DFT results

| crystal | space group | observed | method | result |
|---|---|---|---|---|
| orthorhombic Fe2Mo2SiAs | Pmc2_1 | - | r2SCAN | bulk modulus B0 179 GPa |
| monoclinic VFe2O5 | Cc | - | r2SCAN+U | maximum altermagnetic spin splitting 0.20 eV; average altermagnetic spin splitting 0.026 eV; E(lowest non-altermagnetic order) − E(lowest altermagnetic order) 29.1 meV per magnetic atom |
| trigonal Ga3InSe6 | P3_2 | - | r2SCAN+rVV10 | calculated smallest direct gap 1.39 eV |
| rhombohedral V7Fe8O24 | R3 | - | r2SCAN+U | maximum atomic magnetic moment μ_max 3.88 Bohr magnetons; saturation magnetic polarisation Js 0.84 T; energy of the lowest non-ferromagnetic order relative to the ferromagnetic state -122 meV per magnetic atom |
| monoclinic FeO | P2_1/c | FeO (Fm-3m): ordered moment = 4.03 μB (for Fe, for the composition Fe₀.₉₉O, at 8 K, by neutron diffraction, on a powder) | r2SCAN+U | maximum atomic magnetic moment μ_max 3.30 Bohr magnetons; saturation magnetic polarisation Js 0.00 T; energy of the lowest non-ferromagnetic order relative to the ferromagnetic state -82 meV per magnetic atom |
| tetragonal BeV12Nb4SiB8 | P4/mcc | - | r2SCAN | magnetic moment per atom 0.0 μ_B/atom |
| monoclinic SbB2O3F3 | P2_1 | - | diffusion Monte Carlo on cohesion (with LDA's fixed nodes) | E_coh (DMC) 5.40 eV per atom |
| Rb2ThIrO6 | Fm-3m | - | HSE06 | magnetic moment per atom 0.0 μ_B/atom |